formula	symmetry	case	functional	remark	result	measured
barium indium nitride Ba6In5N	#167	-2.4% equibiaxial strain in (11-20)	PBE	-	lattice parameter c 43.60 Å; D_calc 5.442 g/cc; average nearest-neighbour interatomic distance 2.888 Å; shortest N–neighbor distance in the first coordination shell 2.740 Å; longest center-to-vertex distance in the N coordination polyhedron 2.801 Å; out-of-plane strain normal to (11-20) 2.331 %	unstrained Ba6In5N (R-3c): a = 8.234, c = 44.12 Å (293 K, diffraction)
CsGeFI2	#123	-	PBEsol	-	effective mass of electrons 0.11 m_e	-
rubidium nickel fluoride Rb2NiF6	#225	-	PBEsol	-	E_f -2.4 eV atom⁻¹	-
NiPO3	-	sheet, on the lattice of TiPO3	r2SCAN	-	calculated E_gap 2.2 eV	-
bismuth aluminum oxide BiAlO3	#140	constrained to the InAlO3 lattice	PBEsol	-	effective mass of electrons 0.22 m_e	-
lithium yttrium telluride LiYTe2	#160	-	PBE	without LO-TO splitting	highest optical phonon frequency at Γ 271 cm-1	-
Cd3SSeTe	P3m1	-	PBE+D3	without LO-TO splitting	highest optical phonon frequency at Γ 262 cm-1	-
cadmium manganese oxide CdMn2O4	#70	-	PBE+U	-	E_f -1.9 eV atom⁻¹	-
Pb2TiSnO6	I4mm	-0.8% biaxial strain in the (001) plane	MACE-MPA-0 (machine-learned potential)	doubtful: it relaxed to a cell whose proportions differ from the given one's by over 8%	mean atomic volume 15 Å3/atom	-
LaSi2TaO8	#119	pressurized to 2.5 GPa	PBEsol	-	unit-cell edge length a 6.831 Å; lattice parameter c 5.963 Å; D_calc 6.016 g/cc; average nearest-neighbour interatomic distance 1.736 Å; shortest Ta–neighbor distance in the first coordination shell 2.127 Å; longest center-to-vertex distance in the Ta coordination polyhedron 2.149 Å	-
erbium nickel germanide Er4NiGe	#124	-	PBE	-	mean atomic volume 24 Å3/atom	-
ordered Al0.625In0.375P0.25As0.25Sb0.5	#8	+1.6% (010) biaxial strain, out-of-plane dimension fixed	PBEsol	-	energy difference ΔE with respect to the unstrained lattice 5.874 meV atom⁻¹; ⟨σ∥⟩ (tension positive) 2.124 GPa	-
ordered InTa0.5Nb0.5P2Br2	-	2D form	PBE	doubtful	E_vac − E_CBM 5.4 eV	-
GeHf5N8	#166	-	PET-MAD-S 1.6 (machine-learned potential)	-	E_f -1.5 eV atom⁻¹	-
ordered In0.8Ga0.2P0.6Sb0.4	#160	+0.75% equibiaxial strain in (0001)	PBEsol	-	out-of-plane strain normal to (0001) -0.436 %	-
titanium tin sulfide TiSnS4	#74	+3.6% shear, axes [010] and [001]	PBEsol	-	energy difference ΔE with respect to the unstrained lattice 2.843 meV atom⁻¹; shear stress 1.187 GPa	-